First-principles data

hexagonal Be5Hf in P6/mmm, hexagonal (+4.5% shear, axes [1-100] and [0001]) was studied in r2SCAN meta-GGA, where its density of states within about 0.2 eV of the Fermi level equals 0.215 states/eV per atom, its energy relative to the unstrained cell equals 11.09 meV/atom and its shear stress equals 7.821 GPa.

KWO3 in Pm-3m was studied in DFT (PBEsol), where its density of states within about 0.2 eV of the Fermi level equals 0.200 states/eV per atom.

Within DFT-LDA, tetragonal NW2 in P42/mnm, tetragonal is found to have a density of states within about 0.2 eV of the Fermi level of 0.623 states/eV per atom.

IrRhCo8 in P3m1 (+0.75% biaxial strain in the (0001) plane) was studied in DFT (PBE), where its density of states within about 0.2 eV of the Fermi level equals 1.084 states/eV per atom, its spin polarisation near the Fermi level equals -35.11 %, its largest spin moment on one atom equals 1.817 μB, its energy relative to the unstrained cell equals 1.841 meV/atom and its mean in-plane stress, positive in tension equals 3.483 GPa.

trigonal CoMnNi in P3m1, trigonal (under biaxial strain of +1.5% in the (0001) plane) was studied in DFT-LDA, where its density of states within about 0.2 eV of the Fermi level equals 1.747 states/eV per atom, its mean Fermi velocity equals 2.417 10⁵ m/s and its largest spin moment on one atom equals 0.000 μB.

MgMnO2 in P4/mmm was studied in DFT-LDA (remark: not the ground state), where its density of states within about 0.2 eV of the Fermi level equals 0.314 states/eV per atom, its mean Fermi velocity equals 3.360 10⁵ m/s, its spin polarisation near the Fermi level equals -31.99 % and its largest spin moment on one atom equals 2.799 μB.

Within PBE+D3(BJ), hexagonal As2Cl2VW in P-6m2, hexagonal (at p = 4 GPa) is found to have a density of states within about 0.2 eV of the Fermi level of 0.594 states/eV per atom.

Within r2SCAN meta-GGA, orthorhombic Co2RuSi6 in Immm, orthorhombic is found to have a density of states within about 0.2 eV of the Fermi level of 0.424 states/eV per atom.

trigonal CoCuIn in P3m1, trigonal was studied in DFT (PBE), where its density of states within about 0.2 eV of the Fermi level equals 0.823 states/eV per atom.

Within DFT-LDA, tetragonal Ag6AuPd in P4/mmm, tetragonal (biaxially strained by -2.4% in the (001) plane, cell otherwise fixed) is found to have a density of states within about 0.2 eV of the Fermi level of 0.221 states/eV per atom.

Mn3AsC in Pm-3m was studied in DFT-LDA (remark: not the ground state), where its density of states within about 0.2 eV of the Fermi level equals 0.990 states/eV per atom, its spin polarisation near the Fermi level equals 32.82 % and its largest spin moment on one atom equals 1.297 μB.

Within r2SCAN meta-GGA, monoclinic Ge2Si2Ti3W in Pm, monoclinic (remark: doubtful: the average over energy may be far from the value at the Fermi level itself, and can even change the other way) is found to have a density of states within about 0.2 eV of the Fermi level of 0.477 states/eV per atom.

PtCuAl4 in Cmmm was studied in WC, where its density of states within about 0.2 eV of the Fermi level equals 0.329 states/eV per atom.

Within PW91, δ-Al3Ni2 in P-3m1 (+1.6% uniaxial strain along [0001]) is found to have a density of states within about 0.2 eV of the Fermi level of 0.267 states/eV per atom.

D03-ordered AlFe3 was studied in DFT (PBE), where its density of states within about 0.2 eV of the Fermi level equals 0.902 states/eV per atom, its mean Fermi velocity equals 2.546 10⁵ m/s, its spin polarisation near the Fermi level equals -48.11 %, its elastic constant C12 equals 159.8 GPa, its elastic constant C44 equals 142.3 GPa and its largest spin moment on one atom equals 2.393 μB. When it is measured, the C12 is 131 GPa (sound velocities), the C44 is 131 GPa (298 K) and the ordered moment is 1.46 μB (D03, for Fe, Fe1 site).

Within DFT (PBE), Mo3CrN4 in P-3m1 (+0.8% uniaxial strain along [1-100]) is found to have a density of states within about 0.2 eV of the Fermi level of 0.576 states/eV per atom.

hexagonal AgMo in P-6m2, hexagonal was studied in PBEsol+SOC, where its density of states within about 0.2 eV of the Fermi level equals 0.730 states/eV per atom and its mean Fermi velocity equals 5.938 10⁵ m/s.

Within PBE+SOC, tetragonal AgGaRe2 in P4/mmm, tetragonal (at p = 8 GPa) is found to have a density of states within about 0.2 eV of the Fermi level of 0.844 states/eV per atom and a mean Fermi velocity of 4.060 10⁵ m/s.

Within DFT-LDA, cubic Fe3Pt in Pm-3m, cubic (remark: doubtful) is found to have a density of states within about 0.2 eV of the Fermi level of 1.488 states/eV per atom and a mean Fermi velocity of 3.687 10⁵ m/s.

orthorhombic CoFeNiPd in Pmmm, orthorhombic was studied in DFT (PBEsol), where its density of states within about 0.2 eV of the Fermi level equals 0.727 states/eV per atom, its mean Fermi velocity equals 3.251 10⁵ m/s, its spin polarisation near the Fermi level equals -61.29 % and its largest spin moment on one atom equals 2.850 μB.

Within DFT (PBEsol), cubic LiZn in Pm-3m, cubic is found to have a density of states within about 0.2 eV of the Fermi level of 0.305 states/eV per atom, a mean Fermi velocity of 10.55 10⁵ m/s, a shear modulus (Hill average) of 19.86 GPa, a Young's modulus (Hill average) of 51.24 GPa, an elastic constant C11 of 45.08 GPa and an elastic constant C12 of 38.50 GPa.

Within DFT (PBE), cubic Ru3Si in Fm-3m, cubic is found to have a density of states within about 0.2 eV of the Fermi level of 1.314 states/eV per atom, a mean Fermi velocity of 2.377 10⁵ m/s, a spin polarisation near the Fermi level of 9.34 % and a largest spin moment on one atom of 1.054 μB.

cubic Sb in Pm-3m, cubic was studied in DFT (PBEsol), where its density of states within about 0.2 eV of the Fermi level equals 0.470 states/eV per atom and its mean Fermi velocity equals 16.21 10⁵ m/s.

La2Sb in I4/mmm (+2% biaxial strain in the (001) plane) was studied in BLYP, where its density of states within about 0.2 eV of the Fermi level equals 1.468 states/eV per atom.